BaPtZnIn [R3m] | DFT (LDA) | V/N: 25.0 Å^3/atom
RbK3Na2P2 [P3m1] | MACE-MPA-0 (machine-learned potential) | heat of formation: -0.27 eV/atom
lithium orthoniobate [I4/mmm], at p = 4.5 GPa | DFT-r2SCAN | theoretical lowest direct band-gap energy E_dir: 1.666 eV
Cu2InGaTe4 [I-42m], +1.5% biaxial strain in (001), no Poisson relaxation | PET-MAD-S 1.6 (machine-learned potential) | lowest zone-center optical phonon frequency (negative if imaginary): 54.48 1/cm
In2Ga3P5 [R3m] | r²SCAN50 | theoretical band gap: 4.03 eV [experiment: Ga0.6In0.4P (alloy, F-43m): band gap 1.85 eV (approximate; 30-35 nm film made by In ion implantation of GaP(111) and annealing)]
TiMnRhGe [F-43m] | DFT (LDA) | lowest zone-center optical phonon frequency (negative if imaginary): 229.8 1/cm
chalcopyrite copper gallium sulfide | HISS+SOC (remark: without LO-TO splitting) | ω_max(Γ): 381 1/cm [experiment: highest zone-centre phonon 372 cm⁻¹ (chalcopyrite, Raman spectroscopy)]
CoPt2Sn [P4/mmm] | DFT-PBEsol (remark: not the ground state) | bulk modulus B0: 217 GPa
TiAgZn [P-6m2] | SevenNet-0 (machine-learned potential) | heat of formation: -0.06 eV/atom
TiAs2S6 [R3] | rVV10 | hole conductivity effective mass (directional harmonic mean): 1.498 m_0 | Hill shear modulus: 12.02 GPa | Hill Young's modulus EH: 29.99 GPa | c11: 54.29 GPa | c12: 19.49 GPa | c13: 2.63 GPa
Al4AsSb3 [I-42m] | DFT-HSE06 | hole conductivity effective mass (directional harmonic mean): 0.211 m_0
Y2Ni2GeSi [P-6m2], in the unit cell of La2Ni2GeSi | DFT-PBEsol | theoretical band gap: 0.00 eV
ScPt2Zn3 [P6/mmm], +1% biaxial strain in the (0001) plane | DFT-HSE06 | V/N: 16.5 Å^3/atom
Al3PAs2 [I-4m2] | GFN1-xTB (tight binding) (remark: without LO-TO splitting) | ω_max(Γ): 401 1/cm
LiRuIn2 [Fm-3m] | DFT-r2SCAN | V/N: 16.9 Å^3/atom [experiment: volume 16.69 Å³/atom (diffraction)]
MgAl2O4 spinel [Fd-3m] | r²SCAN+D3(BJ) (remark: without LO-TO splitting) | ω_max(Γ): 778 1/cm [experiment: highest zone-centre phonon 768 cm⁻¹ (cubic spinel, single crystal, confocal Raman)]